Calculated properties

We ran DFT (PBE) on the rhombohedral ordered SnS0.5Se0.5(11-20) surface in No. 166 (4.2 Å thick film) and found that its surface energy is 0.10 J/m².

When the rhombohedral InAlAsSb(11-20) surface in No. 160 (6.6 Å thick film) is calculated with DFT (PBE), the electron affinity is 4.59 eV.

When CuAgI2 in P-4m2 is calculated with DFT (PBEsol), the shear modulus (Hill average) is 10.24 GPa, the Young's modulus (Hill average) is 28.36 GPa and the highest zone-centre vibration of the computed cell is 144.0 cm⁻¹.

We ran DFT (PBEsol) on the monoclinic MgIn2(010) surface in No. 12 (6.5 Å thick film) and found that its surface energy is 0.65 J/m².

When orthorhombic ordered NbAs0.5P0.5 in No. 44 is calculated with PET-OMAD-S (machine-learned potential), the shear modulus (Hill average) is 84.83 GPa, the Young's modulus (Hill average) is 217.6 GPa, the Poisson's ratio (Hill average) is 0.282, the longitudinal speed of sound in a polycrystal is 6.154 km/s, the transverse speed of sound in a polycrystal is 3.388 km/s and the elastic Debye temperature is 442.6 K.

We ran DFT (PBEsol) on trigonal Cd2HgS2Te in No. 156 and found that its shear modulus (Hill average) is 14.70 GPa, its Young's modulus (Hill average) is 40.35 GPa, its elastic constant C11 is 76.80 GPa, its elastic constant C12 is 42.30 GPa, its elastic constant C13 is 37.56 GPa and its elastic constant C33 is 84.96 GPa.

When the rhombohedral Zr3NbC4(11-20) surface in No. 166 (8.2 Å thick film) is calculated with DFT (r2SCAN), the density of states within about 0.2 eV of the Fermi level is 0.277 states/eV per atom.

When tetragonal SrAgSF in No. 129 is calculated with DFT (PBEsol), the lattice constant a is 4.040 Å and the lattice constant c is 8.913 Å. Measurements on SrAgSF (P4/nmm) find a = 4.059 Å.

We ran PBE0@PBE on the (11-20) facet of rhombohedral yttrium orthoaluminate (YAlO3) in No. 167 (10.6 Å thick film) and found that its electron affinity is 1.75 eV.

We ran DFT (PBE) on the 2H-silicon carbide(10-10) surface in No. 186 (H-terminated 5.3 Å slab) and found that its electron affinity is 1.69 eV.

We ran DFT (PBE) on a neutral Ta vacancy in Ta2NbC3 in P-3m1 (24-atom cell) and found that its density of states within about 0.4 eV of the Fermi level is 0.288 states/eV per atom.

When the L10 CoNi(110) surface in No. 123 (8.6 Å thick film) is calculated with DFT (PBEsol), the net moment is 1.23 μB per atom.

When the trigonal Zn3SSeTe(11-20) surface in No. 156 (4.1 Å thick film) is calculated with PBE0@PBE, the ionization potential is 6.85 eV.

When Ag substituting for Sr in cubic SrF2 in Fm-3m (1 in 8) is calculated with DFT (PBEsol), the substitution energy is 9.32 eV.

We ran HSE06@PBE on the α-HGaO2(010) surface in No. 62 (6.0 Å thick film) and found that its theoretical smallest direct gap is 4.743 eV. In the lab, HGaO2 (Pnma) shows a band gap of 4.9 eV (nanostructure, UV-vis absorption).

We ran HSE06@PBE on As substituting for O (next to 2 Si) in GeSi3O8 in P-4 (1 in 16) and found that its theoretical gap between filled and empty levels is 2.323 eV, its net spin moment of the cell is 1 μB and its largest spin moment on one atom is 0.322 μB.